First-principles data

r2SCAN predicts that Co$_4$Mn$_3$Zn (R-3m, No. 166) has a wavenumber of the lowest-lying optical phonon at the Brillouin zone centre (negative if imaginary) of 111.0 cm^-1. PBEsol predicts that CdMg$_2$O$_4$Zn (P-4m2, No. 115) (-1% uniaxial strain along [001]) (remark: without LO-TO splitting) has a highest optical phonon frequency at Γ of 602 cm^-1. HSE06 predicts that BaLa$_2$O$_4$ (Cmcm, No. 63) has a computed band gap of 4.03 eV. HSE06+D3 predicts that BrSSb (C2/m, No. 12) (at 8 GPa) has a wavenumber of the lowest-lying optical phonon at the Brillouin zone centre (negative if imaginary) of 63.69 cm^-1. PBEsol+DMFT gives Ni$_3$Se$_4$V (P-43m, No. 215) a maximum long-time d-shell magnetic moment in the paramagnetic phase of 0.237 Bohr magnetons, an instantaneous d-shell moment (maximum over sites) of 1.835 Bohr magnetons and a quasiparticle mass enhancement of 1.568. r2SCAN predicts that BNi (Pnma, No. 62) (remark: without LO-TO splitting) has a highest optical phonon frequency at Γ of 799 cm^-1. r2SCAN predicts that Al$_2$B$_4$Hf$_3$ (R32, No. 155) (+1.6% uniaxial strain along [1-100], other dimensions held) has a mean density of states in a window of roughly ±0.2 eV centred on E$_F$ of 0.127 states/eV per atom, an elastic strain energy of 3.483 meV/atom and a uniaxial stress (tension positive) of 5.468 GPa. LDA+SOC gives TiW$_6$ (R-3m, No. 166) a computed band gap of 0.00 eV. AM05 gives HfRu$_3$Zr$_2$ (P4/mmm, No. 123) (remark: doubtful: it includes the strain energy of another functional's geometry) an enthalpy of formation of -0.66 eV atom⁻¹. PET-MAD-S 1.6 (machine-learned potential) predicts that Cu$_2$STe$_3$Y$_2$ (Cm, No. 8) has a V/N of 25.7 Å^3/atom. mBJ gives Ca$_4$Ga$_6$O$_{13}$ (I-43m, No. 217) a computed E$_g$^dir of 5.649 eV. HSE06 predicts that Pd2Au (I4/mmm) (remark: without LO-TO splitting) has a highest optical phonon frequency at Γ of 182 cm^-1. PET-MAD-S 1.6 (machine-learned potential) predicts that InLi$_2$Se$_4$Y (P2/m, No. 10) has a wavenumber of the lowest-lying optical phonon at the Brillouin zone centre (negative if imaginary) of 55.79 cm^-1. r2SCAN predicts that CaCuGe$_2$Mn (I-4m2, No. 119) has a total magnetic moment per atom of 0.79 Bohr magnetons per atom. SevenNet-0 (machine-learned potential) predicts that Al$_3$CuPd$_2$Zr$_3$ (P-62m, No. 189) (remark: doubtful: it relaxed to a cell whose proportions differ from the given one's by over 8%) has an enthalpy of formation of -0.66 eV atom⁻¹. rVV10 predicts that Te$_4$Ti$_3$Zr$_3$ (Amm2, No. 38) has a V/N of 24.6 Å^3/atom. mBEEF gives Ba3CaSe4 (Cmmm) (on the lattice of Ba3CaTe4) a computed E$_g$^dir of 2.897 eV. HSE06 predicts that stannite Cu2CdSnS4 (I-42m) (-1.2% uniaxial strain along [001]) has a computed E$_g$^dir of 1.163 eV, an elastic strain energy of 0.414 meV/atom and a uniaxial stress (tension positive) of -0.507 GPa. Measurements on unstrained Cu2CdSnS4 (tetragonal, I-42m) find a band gap of 1.4 eV. DD-r²SCANH predicts that h-BN (+4.5% shear strain between [1-100] and [0001]) has a computed E$_g$^dir of 7.117 eV. In the lab, BN (hexagonal (layered), P63/mmc) shows a smallest direct gap of 6.42 eV (film, 300 K, photocurrent excitation spectroscopy). PBEsol predicts that Cu$_3$Ru$_5$ (P-6m2, No. 187) has a mean density of states in a window of roughly ±0.2 eV centred on E$_F$ of 0.701 states/eV per atom, a G$_{VRH}$ of 122.5 GPa, a polycrystalline Young's modulus (Hill) of 316.6 GPa, an elastic constant C$_{11}$ of 471.8 GPa, an elastic constant C$_{12}$ of 176.8 GPa and an elastic constant C$_{13}$ of 145.2 GPa. HISS gives Hf$_3$Sn (Pm-3m, No. 221) (on the lattice of Ti3Sn) (remark: without LO-TO splitting) a highest optical phonon frequency at Γ of 224 cm^-1. HSE06 gives L12 TiNi3 (Pm-3m) an elastic constant C$_{44}$ of 125.7 GPa, a polycrystalline Poisson's ratio ν (Hill average) of 0.295, a v$_L$ (polycrystal) of 6.495 km/s, a polycrystalline shear wave velocity of 3.502 km/s and a Debye temperature derived from elastic moduli of 518.1 K. PET-OMat-S (machine-learned potential) predicts that Al$_3$GaP$_2$Sb$_2$ (P-4m2, No. 115) has a bulk modulus B of 61 GPa. PBEsol gives Ag$_2$Sc$_3$ (P-3m1, No. 164) a wavenumber of the lowest-lying optical phonon at the Brillouin zone centre (negative if imaginary) of 92.54 cm^-1.